DFT results

At the GW (G0W0 from PBE) level, GaBNP (P3m1) (at 10 GPa) shows a calculated smallest direct gap of 1.592 eV.
Experiment gives Ga0.25Al0.75N (alloy, wurtzite, P63mc) a band gap of 5.25 eV (film, 300 K, deep-UV photoluminescence). According to GW (G0W0 from PBE), ordered Ga0.25Al0.75N (P3m1, No. 156) (+3% (0001) biaxial strain) has a calculated energy gap of 4.40 eV.
According to PBEsol, Sc3AlN4 (Cmmm) (+0.8% biaxial strain in the (001) plane) has a maximum first-shell Sc–neighbour separation r_max of 2.255 Å and an out-of-plane strain ε⊥ for the (001) orientation of -0.366 %.
At the GW (G0W0 from PBE) level, InGaAl2N4 (P-42m, No. 111) shows a calculated energy gap of 3.07 eV.
According to Stillinger-Weber (force field), a free-standing 2D crystal of WSeTe (biaxially strained in plane by +2.4%) has a strain energy of 14.69 meV per atom and a mean normal membrane stress (tension positive) of 2.765 N/m.
In the lab, unstrained InGaO3 (β-Ga2O3 type, C2/m) shows a band gap of 3.3 eV (approximate). According to HSE06@PBE, InGaO3 (R3c, No. 161) (-1.6% (11-20) biaxial strain) has a calculated energy gap of 3.41 eV.
At the AM05 level, Pt3N (P6322) shows a calculated energy gap of 0.00 eV.
At the r²SCAN level, ordered Sn0.25Si0.75 (P2_1/m, No. 11) (fixed GeSi3 cell) (remark: without LO-TO splitting) shows an ω_max(Γ) of 551 cm^-1.